DFT-PBEsol predicts that trigonal Al2As3Ga4P3 in P3m1 has a shear sound speed (polycrystalline) of 3.311 km/s and a Debye temperature ΘD from the average sound velocity of 393.9 K.
DFT-r2SCAN gives K2PdS2 in Cmc21 an average electron effective mass of 0.80 m0.
DFT-HSE06 predicts that trigonal HfN3NbTi in P3m1 (remark: doubtful: it includes the strain energy of another functional's geometry) has a ΔEf of -1.54 eV atom⁻¹.
DFT-PBEsol predicts that monoclinic Cu7Pd3 in C2/m has a lowest zone-center optical phonon frequency (negative if imaginary) of 79.94 cm^-1.
DFT-r2SCAN predicts that rhombohedral ErRbS2 in R-3m (under 6 GPa) has a V/N of 24.3 A^3/atom. Experiment gives ErRbS2 (R-3m) at ambient pressure a volume of 26.67 Å³/atom (293 K, diffraction).
TASK gives orthorhombic CdMgO4Pb2 in Pmm2 (lattice fixed to that of MgCdSn2O4) an average electron effective mass of 0.54 m0.
AM05 gives tetragonal Pd2Si2Sr in P4/nmm (shear strain of +2.25% between the [001] and [110] directions) a N(E) within ~0.2 eV of EF of 0.455 states/eV per atom.
HISS predicts that triclinic Br22C10 in P-1 (remark: doubtful: the cells may differ in a second way, such as a distortion that only some of them made, so their differences needn't come from the stated change) has a computed band gap of 0.00 eV.
LAK gives orthorhombic Mo2Si4TaTi in Pmm2 (+2.4% equibiaxial strain in (100)) a N(E) within ~0.2 eV of EF of 0.419 states/eV per atom.
DFT-PBEsol predicts that NaLi2CrO4 in I-42m (at 10 GPa) has a net spin moment of 0.12 μ_B/atom.
DFT (LDA) predicts that MoNi2Cu in P4/mmm has a computed band gap of 0.00 eV.
DFT-PBEsol predicts that orthorhombic GaKTe2 in Cccm has a ΔEf of -0.59 eV atom⁻¹.
DFT-PBEsol predicts that ZnGeF6 in P-31c has a D_calc of 4.480 g/cm³, a nearest-neighbor distance averaged over all atoms of 1.843 Å, a unit cell dimension a of 4.883 Å, a c of 9.049 Å and a ⟨d⟩ from the Ge site to its 6 NNs of 1.816 Å.
HISS gives monoclinic CuNiPd2Sn4 in C2/m a N(E) within ~0.2 eV of EF of 0.276 states/eV per atom.
rVV10 predicts that monoclinic C18H10S2 in P2_1/c has a lowest zone-center optical phonon frequency (negative if imaginary) of 51.12 cm^-1.
DFT (LDA) predicts that tetragonal BiPW in I4/mmm has a N(E) within ~0.2 eV of EF of 0.506 states/eV per atom.
HSE06+D3 predicts that monoclinic C6FI2N3O6 in C2 (ε_[001] = -2%, uniaxial) has a computed minimum vertical band gap of 3.195 eV, a strain energy of 0.315 meV atom⁻¹ and an applied uniaxial stress (σ > 0 for tension) of -0.144 GPa.
DFT-PBEsol predicts that trigonal Al2C2MnMo3 in P3m1 has a N(E) within ~0.2 eV of EF of 0.467 states/eV per atom, a spin polarisation in the vicinity of the Fermi level of -26.39 % and a largest atomic spin magnetic moment of 1.701 μ_B.
rMS-RPBEl gives C15 Ni2Pu in Fd-3m a net spin moment of 1.70 μ_B/atom.
DFT-HSE06 gives monoclinic CoNi4Pd in C2/m (+3% [100] uniaxial strain, lateral dimensions fixed) (remark: doubtful: the cells may be in different spin or electronic states, so their differences needn't come from the stated change) a net spin moment of 0.98 μ_B/atom.
DFT-r2SCAN predicts that YFeB in P4/nmm (remark: doubtful: it relaxed to a cell whose proportions differ from the given one's by over 8%) has a N(E) within ~0.2 eV of EF of 0.580 states/eV per atom, a spin polarisation in the vicinity of the Fermi level of -27.07 % and a largest atomic spin magnetic moment of 1.848 μ_B.
DFT-r2SCAN gives kyanite (Al2O5Si) (-1% equibiaxial strain in (001)) (remark: doubtful: a label or description may not fit the structure that was computed) an average electron effective mass of 0.42 m0.
SevenNet-0 (machine-learned potential) predicts that V2Mn3Co in R-3m has a V/N of 11.6 A^3/atom.
DFT-PBEsol gives trigonal InN6Sc4Y in P3m1 a Debye temperature ΘD from the average sound velocity of 711.1 K.